Formula  Symmetry  Case  Functional  Remark  Result  measured
trigonal Bi2SbTe3  P3m1  +2.4% [1-100] uniaxial strain  PBE+D3(BJ)  -  strain energy Es 2.841 meV/atom; uniaxial stress (tension positive) 1.178 GPa  -
BaSr2Zr3O9  Cmmm  -  DFT (PBE)  -  calculated density 5.475 g/cm³; mean NN distance 2.256 angstrom; unit-cell edge length a 5.937 angstrom; b-axis lattice constant 17.79 angstrom; unit-cell parameter c 4.195 angstrom; ⟨d⟩ from the Zr site to its 6 NNs 2.098 angstrom  -
monoclinic Y6AlN7  C2/m  -  DFT (PBE)  doubtful  direction-averaged optical dielectric constant 10.69; long-wavelength refractive index n∞ averaged over polarisation directions 3.270  -
In2Sn5  C2/m  -1% uniaxial strain along [100]  DFT (PBE)  -  V/N 28.1 A^3/atom  -
monoclinic AuAgSn3  C2  -  DFT (PBEsol)  -  E_f -0.06 eV atom⁻¹  -
h-BN  -  +3% [0001] uniaxial strain  r2SCAN+rVV10  -  calculated lowest direct band-gap energy E_dir 4.295 eV  BN (hexagonal layered, P63/mmc): smallest direct gap = 6.36 eV (film, 300 K, photocurrent excitation spectroscopy)
Ge3HfF10  Pmmm  on the lattice of Sn3HfF10  mBJ  -  calculated energy band gap 3.51 eV  -
Sr2ZrSnO6  Pmm2  -  rigid-ion Morse (force field)  doubtful  minimum optical phonon frequency ω_min at the Γ point (imaginary modes negative) 81.06 1/cm  -